{"compound": "TiTaC2", "space_group": "R3m", "method": "SevenNet-0 (machine-learned potential)", "volume [Å³/atom]": 14}
{"compound": "TiSiO4", "space_group": "C2", "system": "(001)-plane biaxial strain: +1%", "method": "GGA-PBE", "volume [Å³/atom]": 21}
{"compound": "CdZn3", "space_group": "Pmm2", "method": "GGA-PBEsol", "remark": "doubtful: it relaxed to a cell whose proportions differ from the given one's by over 8%", "volume [Å³/atom]": 15}
{"compound": "SrZnOsO4", "space_group": "I4mm", "method": "MACE-MPA-0 (machine-learned potential)", "volume [Å³/atom]": 13}
{"compound": "zinc-blende GaP", "space_group": "F-43m", "method": "PBE+D3", "volume [Å³/atom]": 21, "expt.": "volume 20.24 Å³/atom (diffraction)"}
{"compound": "SnSeO5", "space_group": "Pnma", "method": "GGA-PBE", "volume [Å³/atom]": 17}
{"compound": "NbMoAs2", "space_group": "Pmm2", "system": "(010)-plane biaxial strain: +3%", "method": "PET-OMAD-S (machine-learned potential)", "volume [Å³/atom]": 17}
{"compound": "CdZnSe2", "space_group": "R3m", "method": "PBEsol+D3", "volume [Å³/atom]": 25}
{"compound": "LiMgPtSn", "space_group": "F-43m", "method": "GGA-PBEsol", "volume [Å³/atom]": 16, "expt.": "volume 16.36 Å³/atom (diffraction)"}
{"compound": "Mo6PtAl", "space_group": "P-4m2", "system": "+1.5% uniaxial strain along [100]", "method": "EAM (force field)", "volume [Å³/atom]": 16}
{"compound": "Ga5P2Bi3", "space_group": "Imm2", "method": "PET-OMAD-S (machine-learned potential)", "volume [Å³/atom]": 26}
{"compound": "normal spinel Mg2TiO4", "system": "at a pressure of 7.5 GPa", "method": "GGA-PBEsol", "volume [Å³/atom]": 10}
{"compound": "Nb4CN3", "space_group": "Cmmm", "method": "GGA-PBEsol", "volume [Å³/atom]": 11}
{"compound": "AlLuO3", "space_group": "C2/m", "method": "GGA-PBE", "volume [Å³/atom]": 13}
{"compound": "BaPbSO6", "space_group": "F-43m", "method": "DFT-LDA", "volume [Å³/atom]": 15}
{"compound": "InAu3O2", "space_group": "Pmma", "system": "+0.75% [001] uniaxial strain", "method": "GGA-PBEsol", "volume [Å³/atom]": 19}
{"compound": "BaCaHf2O6", "space_group": "Pmm2", "system": "at a pressure of 6 GPa", "method": "SevenNet-0+D3(BJ) (machine-learned potential)", "volume [Å³/atom]": 14}
{"compound": "LiY3Pd2Hg2", "space_group": "R-3m", "method": "PET-OMat-S (machine-learned potential)", "volume [Å³/atom]": 25}
{"compound": "Ga2Al2AsP3", "space_group": "Fmm2", "system": "-1% uniaxial strain along [010]", "method": "GGA-PBE", "volume [Å³/atom]": 21}
{"compound": "Ta2VSi6", "space_group": "C222", "method": "MACE-MPA-0 (machine-learned potential)", "volume [Å³/atom]": 14}
{"compound": "MnGa2S4", "space_group": "I-4", "method": "GGA-PBE", "volume [Å³/atom]": 23, "expt.": "MnGa2S4 (C2/c): volume 20.77 Å³/atom (diffraction)"}
{"compound": "LaYV2O6", "space_group": "P-3m1", "system": "FM ordering", "method": "GGA-PBEsol", "volume [Å³/atom]": 13}
{"compound": "monoclinic HfO2", "system": "-2% [010] uniaxial strain", "method": "GGA-PBE", "volume [Å³/atom]": 12, "expt.": "unstrained HfO2 (P21/c): volume 11.53 Å³/atom (diffraction)"}
{"compound": "CoPtSi2Ge2", "space_group": "R-3m", "method": "PET-OMat-S (machine-learned potential)", "volume [Å³/atom]": 16}
{"compound": "ZrHfSi2O8", "space_group": "Imm2", "method": "r²SCAN", "volume [Å³/atom]": 10}
{"compound": "RbLiTa2O6", "space_group": "Fm-3m", "system": "at a pressure of 2.5 GPa", "method": "GGA-PBEsol", "volume [Å³/atom]": 12}
{"compound": "PbGe", "space_group": "I-4m2", "method": "GGA-PBEsol", "volume [Å³/atom]": 25}
{"compound": "La2RuAlO6", "space_group": "I4/m", "system": "-1.2% uniaxial strain along [001]", "method": "MACE-MPA-0 (machine-learned potential)", "volume [Å³/atom]": 12}
{"compound": "SnSiC2", "space_group": "P63mc", "system": "-1.5% uniaxial strain along [0001]", "method": "GGA-PBE", "volume [Å³/atom]": 13}
{"compound": "AuCuSn8", "space_group": "C222", "system": "-2% [100] uniaxial strain", "method": "GGA-PBEsol", "volume [Å³/atom]": 24}
{"compound": "B5P3As2", "space_group": "R3m", "method": "GGA-PBEsol", "volume [Å³/atom]": 12}
{"compound": "LaF3", "space_group": "Pnma", "system": "-0.5% [100] uniaxial strain", "method": "PET-OMat-S (machine-learned potential)", "volume [Å³/atom]": 15, "expt.": "unstrained LaF3 (P-3c1): volume 13.74 Å³/atom (diffraction)"}